Computed values

When PdPtTi2Si4 (Pm, #6) (uniaxial [010] strain of -1%) is calculated with DFT (PBE), the volume is 14.9 Å³/atom.
We ran HSE06@PBE on h-MgO (P63/mmc) (started as wurtzite) and found that its theoretical band gap is 5.20 eV. When MgO (rock salt, Fm-3m) is measured, the band gap is 7.7 eV.
We ran PET-OMat-S (machine-learned potential) on cubic double perovskite CoMnLa2O6 and found that its shear modulus (Hill average) is 60.16 GPa, its Young's modulus (Hill average) is 162.1 GPa, its elastic constant C11 is 242.8 GPa, its elastic constant C12 is 143.3 GPa, its elastic constant C44 is 68.32 GPa and its Poisson's ratio (Hill average) is 0.347.
When Fe2Pt3Ni3 (C2/m) (+2% biaxial strain in the (001) plane) is calculated with DFT (PBE), the net magnetic moment is 1.07 μB/atom.
We ran PBE+D3(BJ) on Ge2S3Se (P3m1, #156) (pressurized to 1 GPa) and found that its density of states within about 0.2 eV of the Fermi level is 0.148 states/eV per atom.
We ran LAK on GeSb2S4 (R3m, #160) (uniaxial [0001] strain of -1%) and found that its mean electron effective mass is 0.29 m_e.
When BiAu5 (R32, #155) is calculated with PBE+D3(BJ) (remark: doubtful: it includes the strain energy of another functional's geometry), the formation energy is 0.04 eV/atom.
We ran GFN1-xTB (tight binding) on 21R-silicon carbide (R3m, #160) ((0001)-plane biaxial strain: +1.2%) and found that its hole mass (harmonic mean over directions) is 0.744 m_e. In the lab, unstrained SiC (4H, P63mc) shows a hole mass of 1 m_e (300 K).
When PtRuGeSi (P4mm) is calculated with DFT (PBE), the density of states within about 0.2 eV of the Fermi level is 0.556 states/eV per atom, the mean Fermi velocity is 3.321 10⁵ m/s, the spin polarisation near the Fermi level is 18.90 % and the largest spin moment on one atom is 0.424 μB.
We ran DFT (PBE) on Na2CdSi (F-43m) and found that its bulk modulus is 33 GPa.
We ran AM05 on zeta phase Zn13Fe ((001)-plane biaxial strain: +1%) and found that its volume is 13.4 Å³/atom. Experiment gives unstrained Zn13Fe (C2/m) a volume of 14.66 Å³/atom (293 K, diffraction).
We ran DFT (r2SCAN) on Fe2Ru3Ni3 (Pmmm) (-2.4% uniaxial strain along [010]) and found that its density of states within about 0.2 eV of the Fermi level is 0.774 states/eV per atom, its spin polarisation near the Fermi level is -2.79 % and its largest spin moment on one atom is 2.883 μB.
We ran MACE-MPA-0 (machine-learned potential) on RuBiO3 (R3c, #161) (uniaxial [0001] strain of +1.2%) and found that its volume is 12.9 Å³/atom.
When AlIn2Sc4N7 (R3m, #160) is calculated with DFT (PBE), the theoretical smallest direct gap is 1.730 eV.
When Ga5InN6 (P3m1, #156) ((0001)-plane biaxial strain: +3%) is calculated with HSE06@PBE, the theoretical smallest direct gap is 1.886 eV.
We ran AM05 on GaTlSeTe (C2, #5) (remark: doubtful: it includes the strain energy of another functional's geometry) and found that its formation energy is -0.27 eV/atom.